Calculated properties

compound & symmetry & case & functional & remark & result & observed \\
\hline
BaSe$_{3}$ & P-42$_{1}$m, tetragonal & - & r²SCAN & without LO-TO splitting & ω$_{max}$(Γ) 254 cm⁻¹ & - \\
ordered In$_{0.5}$Al$_{0.5}$P$_{0.5}$Sb$_{0.5}$ & P2$_{1}$/m, monoclinic & - & HSE & - & K$_{0}$ 62 GPa & - \\
GeSi3 & P-4m2 & at 1 GPa & r²SCAN & - & cell volume per atom 20.5 Å³ per atom & - \\
CsHgInBr$_{6}$ & P312, trigonal & - & r2SCAN+D3(BJ)-ATM & without LO-TO splitting & ω$_{max}$(Γ) 184 cm⁻¹ & - \\
LiNbO3-type MgTiO$_{3}$ & - & - & r²SCAN & - & cell volume per atom 10.2 Å³ per atom & MgTiO3 (R-3): volume 10.25 Å³/atom (diffraction) \\
YPdZn$_{4}$ & R3m, rhombohedral & - & HSE & without LO-TO splitting & ω$_{max}$(Γ) 260 cm⁻¹ & - \\
HfTi$_{2}$SSe$_{5}$ & P3m1, trigonal & - & HSE06+D3(BJ) & doubtful & calculated band gap E$_{g}$ 0.23 eV & - \\
K$_{2}$H$_{6}$GeO$_{6}$ & R-3, rhombohedral & lattice parameters set to K$_{2}$H$_{6}$PbO$_{6}$ values & mBJ & - & calculated band gap E$_{g}$ 6.93 eV & - \\